DFT results

DFT (PBE) run on WGeSi (Cmcm), (010) surface, 16.1 Å film finished: density of states within about 0.2 eV of the Fermi level = 0.508 states/eV per atom
PBE+D3(BJ) run on ordered In0.5Ga0.5N (R3m, rhombohedral), neutral V_Ga, 28-atom cell, from the pure elements (remark: doubtful: it includes the strain energy of another functional's geometry) finished: defect formation energy = 7.1 eV
AM05 run on CoNiGeSi (Pmn21), (010) surface, 10.7 Å film finished: density of states within about 0.2 eV of the Fermi level = 0.790 states/eV per atom
PET-OMAD-S (machine-learned potential) run on ordered InP0.5As0.5 (Pmn21, orthorhombic) finished: volume = 27 Å³/atom
PBE+D3(BJ) run on MoSeTe (Pm, monoclinic) finished: volume = 22 Å³/atom
optB88-vdW run on CrB-type CaSi(001) surface (Cmcm, orthorhombic), 9.7 Å film (remark: doubtful) finished: density of states within about 0.2 eV of the Fermi level = 0.262 states/eV per atom
DFT (PBE) run on FeW2B2(100) surface (Immm, orthorhombic), 9.5 Å film (remark: doubtful) finished: net moment = 0.2 μB/atom
r2SCAN meta-GGA run on ordered PtPdGe0.5Si0.5 (Pmmm, orthorhombic) finished: density of states within about 0.4 eV of the Fermi level = 0.311 states/eV per atom
DFT (PBEsol) run on Hf2Si3C5 (P3m1, trigonal), Y_Hf (site 1 of 2), 1 in 8 finished: theoretical widest gap near the Fermi level = 0.881 eV, theoretical gap between filled and empty levels = 0.000 eV
PET-OMat-S (machine-learned potential) run on Ni2AlSb (Pmm2) finished: shear modulus (Hill average) = 30.50 GPa, Young's modulus (Hill average) = 84.25 GPa, Poisson's ratio (Hill average) = 0.381, longitudinal speed of sound in a polycrystal = 4.625 km/s, transverse speed of sound in a polycrystal = 2.026 km/s, elastic Debye temperature = 277.0 K
DFT (PBE) run on cubic SnCaO3 finished: shear modulus (Hill average) = 82.04 GPa, Young's modulus (Hill average) = 207.7 GPa, elastic constant C11 = 291.5 GPa, elastic constant C12 = 76.25 GPa, elastic constant C44 = 68.33 GPa, Poisson's ratio (Hill average) = 0.266; vs expt.: SnCaO3 (Pnma): shear modulus = 89.3 GPa (powder, ultrasonic interferometry)
PET-MAD-S 1.6 (machine-learned potential) run on Cs2LiGaH5F (Cm) finished: energy of formation = -0.7 eV/atom
WC run on zincblende Si0.5Ge0.5(110) surface (F-43m, cubic), 6.0 Å film, hydrogen-capped finished: electron affinity = 3.3 eV
optB88-vdW run on ordered PbGeSe0.5STe1.5 (Cm, monoclinic) (remark: doubtful: it includes the strain energy of another functional's geometry) finished: energy of mixing from Pb2Ge2Se3Te3 and Pb2Ge2S3Te3 in the Cm structure = 8.339 meV/atom
DFT (PBE) run on HfTiO4 (P-421m), neutral Hf vacancy, 24-atom cell finished: mean outward shift of the defect site's first shell of neighbours = 0.186 Å, largest shift of a host atom = 0.476 Å
optB88-vdW run on NbTa2C3 (C2/m, monoclinic) finished: density of states within about 0.4 eV of the Fermi level = 0.322 states/eV per atom
AM05 run on bcc Fe(001) surface, 5.6 Å film finished: density of states within about 0.2 eV of the Fermi level = 1.470 states/eV per atom, spin polarisation near the Fermi level = -63.61 %, largest spin moment on one atom = 3.034 μB
r²SCAN+rVV10 run on CrSiTe3 (R-3, rhombohedral), 2D form, 3 layers finished: cleavage energy = 0.3 J/m2
DFT (PBEsol) run on Co (Fm-3m), neutral Co interstitial, 27-atom cell, from the pure elements finished: defect formation energy = 5.3 eV
rev-vdW-DF2 run on V2NiO6 (C2/m, monoclinic), 2D form, 1 layer finished: largest spin moment on one atom = 1.463 μB
r2SCAN meta-GGA run on ordered GeS0.5Se0.5 (P21/m, monoclinic), 2D form, 1 layer finished: mean electron mass = 0.28 m_e
DFT-LDA run on WMoSi4 (C2/m), (100) surface, 15.6 Å film finished: work function = 4.6 eV
revPBE run on TaSiC2, thin (11-20)-oriented layer, about 10 Å thick (on the ordered crystal's own axes), with Hf for the outermost Ta finished: density of states within about 0.2 eV of the Fermi level = 0.300 states/eV per atom
DFT (PBEsol) run on Ti2ZrC (P63/mmc, hexagonal), P_C, 25% P finished: density of states within about 0.4 eV of the Fermi level = 0.902 states/eV per atom